| Compound | Symmetry | Case | experiment | Method | Remark | Result |
|---|---|---|---|---|---|---|
| ordered W0.5Mo0.5SSe | - | nanosheet, ε_biax = +0.8% in plane | - | PBE | - | strain energy per atom 1.783 meV/atom; mean in-plane 2D stress (positive = tensile) 1.168 N/m |
| Ti5Nb5Ge6 | Amm2, #38 | ε_[100] = +3.6%, uniaxial | - | PBEsol | - | N(E) within ~0.4 eV of E_F 0.762 states/eV per atom; strain energy per atom 17.89 meV/atom; σ (uniaxial, tension positive) 9.441 GPa |
| ordered ReS1.5Se0.5 | P-6m2, #187 | - | - | optB88-vdW | - | heat of formation -0.4 eV atom⁻¹ |
| Zr2GeSn | P3m1 | - | - | revPBE | - | N(E) within ~0.2 eV of E_F 0.747 states/eV per atom |
| ordered Mg0.5Zn0.5O | R-3m, #166 | (0001) plane strained biaxially by -2% | - | PBE | - | m_h* (harmonic average over directions) 1.138 m_e; strain energy per atom 9.023 meV/atom; mean in-plane stress σ_∥ (positive = tensile) -7.220 GPa |
| PdCu7In4 | P-3m1, #164 | ε_[11-20] = -1%, uniaxial | - | PBEsol | - | atomic volume 15 Å3/atom |
| Ti3NiSi4 | Pmc21 | +0.5% biaxial strain in the (001) plane | - | PBE | - | N(E) within ~0.4 eV of E_F 0.562 states/eV per atom; strain energy per atom 0.435 meV/atom; mean in-plane stress σ_∥ (positive = tensile) 0.971 GPa |
| trigonal Te | P3121, #152 | (0001) plane strained biaxially by -1% | unstrained Te (hexagonal, P3121): band gap = 0.33 eV | LDA | - | computed energy gap 0.0 eV |
| MoZrTiS6 | - | nanosheet | - | LDA | - | N(E) within ~0.2 eV of E_F 0.727 states/eV per atom; spin polarization around the Fermi energy 6.85 %; largest single-site spin moment (m_max) 0.359 μB |
| Cu2ScAlO4 | C2/m, #12 | - | - | r²SCAN | - | heat of formation -2.4 eV atom⁻¹ |
| Mg2GeO4 | P-3m1 | +1% biaxial strain in the (0001) plane | unstrained Mg2GeO4 (olivine, Pnma): density = 4.029 g/cm³ (single crystal, 298 K) | PBE | - | lattice parameter along the a axis 6.126 Å; lattice parameter c 4.976 Å; mass per unit volume 3.804 g cm⁻³; average nearest-neighbor distance ⟨d_NN⟩ 1.877 Å; shortest Mg–neighbor distance in the first coordination shell 2.056 Å; first-shell Mg bond distance (max.) 2.255 Å |
| TaSbO5 | Amm2, #38 | - | - | PBE | - | electron band mass 0.46 m_e |
| ordered ScIn0.5Ga0.5O3 | P-3m1, #164 | - | - | WC | - | electron band mass 0.29 m_e |
| PtAg4 | Im-3m, #229 | - | - | PBE | doubtful: it includes the strain energy of another functional's geometry | heat of formation 0.4 eV atom⁻¹ |
| beta-TeO3 | - | - | volume = 11.35 Å³/atom (diffraction) | PBE+D3(BJ) | - | atomic volume 12 Å3/atom |
| Rb2Cs2PBr | R-3m, #166 | at the lattice parameters of Rb2Cs2PCl | - | PBE | - | incompressibility 10 GPa |
| ordered Hf0.5Zr0.5Mo2N3 | C2/m, #12 | at the lattice parameters of HfZrTi4N6 | - | PBEsol | - | N(E) within ~0.4 eV of E_F 0.508 states/eV per atom |
| WMoS3Se | P3m1 | - | - | GW (G0W0@PBEsol) | - | computed lowest direct bandgap 2.116 eV |
| Sn2Pb5Si | R3m, #160 | - | - | PW91 | - | N(E) within ~0.2 eV of E_F 0.268 states/eV per atom |
| ordered Al0.5In1.5O3 | R3, #146 | - | - | PBE | - | heat of formation -1.9 eV atom⁻¹ |
| rock-salt PbTe | - | (111)-plane biaxial strain: +2.4%, cell clamped out of plane | unstrained PbTe (Fm-3m): band gap = 0.31 eV (direct) | GW (G0W0@PBE) | - | computed energy gap 0.8 eV |
| Mg4ZnCdO6 | Pm, #6 | (001) plane strained biaxially by -1% | - | mBJ | - | electron band mass 0.40 m_e |
| AuTe2Cl | Cmcm, #63 | pressurized to 2 GPa | AuTe2Cl (Cmcm) at ambient pressure: volume = 26.16 Å³/atom (diffraction) | r²SCAN | - | atomic volume 26 Å3/atom |
| ordered Sn0.5Ge0.5O2 | I41md, #109 | (001) plane strained biaxially by -1.5% | - | PBEsol | - | lattice parameter along the a axis 6.429 Å; lattice parameter c 6.168 Å; mass per unit volume 6.652 g cm⁻³; average nearest-neighbor distance ⟨d_NN⟩ 1.910 Å; shortest Sn–neighbor distance in the first coordination shell 1.997 Å; first-shell Sn bond distance (max.) 2.069 Å |